DFT results

Calculations on the (110) surface of MnCoPdNi (Pmm2) (4.2 Å film) with MACE-MPA-0 (machine-learned potential) yield a surface energy of 1.48 J/m².

Calculations on an ordered Ta0.5Nb0.5N(11-20) slab (P-6m2, hexagonal) (thickness t = 4.5 Å) with PET-OMAD-S (machine-learned potential) yield a surface energy of 2.50 J/m².

With PBEsol, we obtain for neutral Sb on the Al site (SbAl) (site 1 of 3) in ordered In0.4Al0.6Sb0.2As0.8 (P1, triclinic) (30-site supercell) (remark: doubtful) a calculated gap between filled and empty levels of 0.226 eV.

Calculations on ordered BTa0.5Nb0.5O4 (I-4m2, tetragonal) with optB86b-vdW (remark: doubtful: it includes the strain energy of another functional's geometry) yield an energy of mixing from BNbO4 and BTaO4 in the I41/amd structure of 0.025 meV/atom.

Calculations on GeBi2Se2Te2 (R-3m, rhombohedral) with PBEsol (remark: without LO-TO splitting) yield a highest zone-center phonon of 162 cm⁻¹.

Calculations on the (100) surface of MoCoNiCu (I-4m2) (3.6 Å film) with PBE yield a mean distance to the nearest neighbour of 2.368 Å, a distance between the film's outermost nuclei of 3.068 Å and a shortest distance between two atoms of 2.311 Å.

Calculations on neutral interstitial Cu (Cu_i) in WSiC2 (P6_3mc, hexagonal) (32-site supercell) with PBEsol yield a density of states within about 0.4 eV of the Fermi level of 0.365 states/eV per atom.

With revPBE, we obtain for the (0001) surface of AuAg3 (P63/mmc) (7.1 Å film) (remark: doubtful: it includes the strain energy of another functional's geometry) a surface energy of 0.55 J/m².

Experiment gives BN (hexagonal (layered), P63/mmc) a smallest direct gap of 6.42 eV (film, 300 K, photocurrent excitation spectroscopy). With LDA, we obtain for a 2D sheet of BN (P-6m2, hexagonal) (layer count 2) a calculated smallest direct gap of 4.303 eV.

With PBE+D3(BJ), we obtain for a neutral vacancy on the Cd sublattice (VCd) (site 5 of 5) in Cd5ZnSSe5 (Pm, monoclinic) (24-site supercell) (remark: doubtful) a net spin moment of the cell of 0.267 μB and a largest spin moment on one atom of 0.052 μB.

Calculations on a neutral O vacancy (next to 6 Ba) in Ba3SrO4 (Pm-3m) (32-atom cell) with PBE (remark: doubtful: the moment doesn't fit the electron count, so bands are partly filled on this k-mesh) yield a net spin moment of the cell of 1.704 μB and a largest spin moment on one atom of 0.032 μB.

With LDA, we obtain for a (110) film of PdAu (about 10 Å thick ({100} on the underlying cubic axes), with Cu for the outermost Au) a calculated band gap of 0.00 eV.